Simulation summary

[vdW-DF3-opt1] LiTlCl4 (C2/m): volume per atom = 23 Å3/atom
[PET-OMat-S (machine-learned potential)] HfFeIrGa (F-43m): Voigt–Reuss–Hill shear modulus = 87.69 GPa, E_VRH = 228.1 GPa, single-crystal elastic constant C11 = 300.0 GPa, single-crystal elastic constant C12 = 135.7 GPa, single-crystal elastic constant C44 = 91.59 GPa, ν (Hill average) = 0.300
[r2SCAN meta-GGA] LiYCu2P2 (P-3m1): N(E) within ~0.4 eV of E_F = 0.070 states/eV per atom
[rev-vdW-DF2] Po3AsP (P2/m), 1 + 1 superlattice: ΔE_f = 0.1 eV per atom
[r2SCAN meta-GGA] Mg₂YLuAu₄Zn₄ (P2/c), periodic 2/2 multilayer: volume per atom = 19 Å3/atom
[GGA-PBEsol] GeS2 (I-42d): Voigt–Reuss–Hill shear modulus = 14.24 GPa, E_VRH = 35.04 GPa, single-crystal elastic constant C11 = 41.65 GPa, single-crystal elastic constant C12 = -1.35 GPa, single-crystal elastic constant C13 = 23.40 GPa, single-crystal elastic constant C33 = 41.21 GPa [expt.: GeS2 (amorphous): shear modulus 6.06 GPa (glass, listed for glass transition range), Young's modulus 20 GPa]
[PET-OMat-S (machine-learned potential)] In₂N (P6₃mc): ΔE_f = 0.3 eV per atom
[GGA-PBEsol] MnCoN₂ (P-4m2), periodic 4/4 multilayer: ΔE_f = -0.3 eV per atom
[DFT-LDA] SnTe (P6₃/mmc): volume per atom = 30 Å3/atom [expt.: SnTe (Fm-3m): volume 31.11 Å³/atom (diffraction)]
[r²SCAN+rVV10] SnGeS₂ (Pmc2₁), periodic 1/1 multilayer: calculated bandgap energy = 1.0 eV
[PET-OMat-S (machine-learned potential)] CrB-type VB: ΔE_f = -0.8 eV per atom [expt.: formation enthalpy -138.49 kJ/mol (298 K)]
[PET-OMat-S (machine-learned potential)] MnCoFe₂Al₈ (P4/mmm), periodic 1/1 multilayer: Voigt–Reuss–Hill shear modulus = 72.19 GPa, E_VRH = 184.1 GPa, single-crystal elastic constant C11 = 176.1 GPa, single-crystal elastic constant C12 = 132.2 GPa, single-crystal elastic constant C13 = 105.6 GPa, single-crystal elastic constant C33 = 188.2 GPa
[WC] MnIrPt2 (P4/mmm) (remark: not the ground state): N(E) within ~0.4 eV of E_F = 0.893 states/eV per atom, near-E_F spin polarization = 45.29 %, max. atomic spin moment m_s = 3.237 μB, magnetocrystalline anisotropy energy (positive for an easy axis) = 1.120 meV atom⁻¹, MAE density (easy axis if positive) = 12.70 MJ/m³, μ_orb of the most magnetic element = 0.112 μB
[GGA-PBEsol] NaLiTiCrSe₄ (P2), periodic 2/2 multilayer: magnetization M = 0.5 μ_B/atom
[GGA-PBEsol] Cr₂Fe₄CoRu (P-4m2), periodic 1/1 multilayer (remark: doubtful: the cells may be in different spin or electronic states, so their differences needn't come from the stated change): crystallographic density D_x = 9.295 g/cc, mean nearest-neighbour distance = 2.449 Å, length of lattice vector a = 3.535 Å, unit-cell parameter c = 6.969 Å, avg. distance from Co to its 12 NNs = 2.457 Å
[HISS] HfTiV₆ (P2₁/m), periodic 2/2 multilayer: volume per atom = 15 Å3/atom
[v2-sregTM] TiS₂ (P6₃/mmc): N(E) within ~0.4 eV of E_F = 0.440 states/eV per atom
[MS2] NaPoSeS (I-4m2), periodic 1/1 multilayer: calculated bandgap energy = 0.0 eV
[PET-OMAD-S (machine-learned potential)] IrGaSi (P2/c), 2 + 2 superlattice: ΔE_f = -0.5 eV per atom
[OFR2] Zr₂TaBi (P4/mmm): volume per atom = 21 Å3/atom
[GGA-PBEsol] HfMn4Zn (F-43m): bulk modulus B = 222 GPa
[PET-OMAD-S (machine-learned potential)] Sr₃Pb₃N₂Bi₂ (P-6m2), periodic 1/1 multilayer: volume per atom = 27 Å3/atom
[BLYP] Y₂GaSn₂ (Immm): N(E) within ~0.4 eV of E_F = 0.555 states/eV per atom
[r2SCAN meta-GGA] Mg₃ZnSe₂S₂ (Pm), periodic 2/2 multilayer: median photon energy hν for optical transitions = 6.960 eV